Computed values

Calculations on neutral antisite Cu on the B sublattice (next to 1 Cu, 4 Ir and 2 Pd) in CuPdIr2B2 in Cc (24-atom host supercell) with PBE yield a mean outward relaxation of the nearest neighbours around the defect of 0.154 Å and a maximum displacement of a host atom from its unrelaxed position of 0.317 Å. With LDA, we obtain for a two-dimensional structure of SnPbBr4 in C2/m (1-layer-thick film) (remark: doubtful: it includes the strain energy of another functional's geometry) a formation energy of -1.02 eV atom⁻¹. With rev-vdW-DF2, we obtain for a sheet of In4TeSeS2 in Pm (1 layer) a formation energy of -0.41 eV atom⁻¹. Calculations on the (10-10) Sn2NiAg surface in P-3m1 (film thickness 14.3 Å) with PET-OMAD-S (machine-learned potential) yield a surface energy σ of 0.87 J/m^2. With PBE, we obtain for Ga substituting for Sn (next to 1 C) in Sn2CGe in Cm (1 in 18) a N(E) within ~0.4 eV of EF of 0.121 states/eV per atom. With HSE06, we obtain for BiSbSe3 in R3m (remark: doubtful: the step to a band edge, which was taken from another method's bands, may not hold here) a calculated minimum direct band gap of 0.219 eV. Calculations on hcp La in P63/mmc with r2SCAN yield a calculated electronic band gap of 0.00 eV. In experiments on La (fcc, Fm-3m), the band gap is 0 eV (a metal, no gap). Calculations on Cl on the O site (site 5 of 5) in Y2GeSiO7 in Cm (substitution level 1/21) with LDA (remark: doubtful: it includes the strain energy of another functional's geometry) yield a substitution energy of 5.34 eV. With PBE, we obtain for a neutral vacant B site in a sheet of boron nitride (BN) (in-plane biaxial strain ε = +1.6%, 32-atom cell, N-rich limit) (remark: doubtful: it includes the strain energy of another functional's geometry) a formation energy E_f of 7.34 eV. Calculations on sodium metabismuthate (NaBiO3) in R-3c with r2SCAN yield a volume per atom of 13.2 A^3/atom. In the lab, NaBiO3 (R-3) shows a volume of 14.31 Å³/atom (diffraction). Calculations on Cd on the Ga site (site 3 of 3) in AlGaAs2 in P3m1 (substitution level 1/9) with r2SCAN (remark: doubtful: it includes the strain energy of another functional's geometry) yield a substitution energy of 1.25 eV. With PBEsol, we obtain for In on the Cd site (site 1 of 3) in ZnCd3Se4 in P3m1 (substitution level 1/12) a unit cell dimension a of 4.217 Å, a unit-cell edge length c of 13.96 Å, an average of the 4 shortest interatomic distances from the doping site of 2.646 Å and a volume change per atom of 1.162 %. Calculations on the (10-10) L11 CuPt surface (film thickness 6.3 Å) with WC yield a N(E) within ~0.2 eV of EF of 0.849 states/eV per atom. With HSE06@PBE, we obtain for a two-dimensional structure of Sb4S3Te3 in Cm (2-layer stack) a calculated electronic band gap of 0.66 eV. Calculations on Sn3TiS4TeSe3 in Cm with TPSS (remark: doubtful: it includes the strain energy of another functional's geometry) yield a mixing energy relative to TiSn3S4Te4 and TiSn3S4Se4 in the C2/m structure of 1.123 meV/atom. Calculations on TiHfSi4 in Amm2 with rev-vdW-DF2 yield a N(E) within ~0.4 eV of EF of 0.276 states/eV per atom.